r²SCAN+rVV10 run on CaHBO3 (P21, #4) finished: volume = 11 Å³ per atom; vs experimental value: CaHBO3 (P21/c): volume 10.61 Å³/atom (diffraction)
r²SCAN+rVV10 run on Na3Cl (P4/mmm) finished: density = 1.50 g/cm³, energy above competing phases = 142 meV/atom, cohesive energy = 2.11 eV/atom, states at Fermi level = 0.28 per eV per atom